Calculations on trigonal carborundum (SiC) (space group P3̄m1, #164) with HSE (remark: without LO-TO splitting) yield a top optical phonon of 971 cm⁻¹. Experimentally, SiC (3C (zinc blende), F-43m) has a highest zone-centre phonon of 797.5 cm⁻¹ (292 K, FTIR reflectance). Calculations on tetragonal Pd₃ScCd₂ (space group P4/mmm, #123) (using the Mg₂ScPd₃ cell parameters) with r²SCAN yield a bulk modulus of 153 GPa.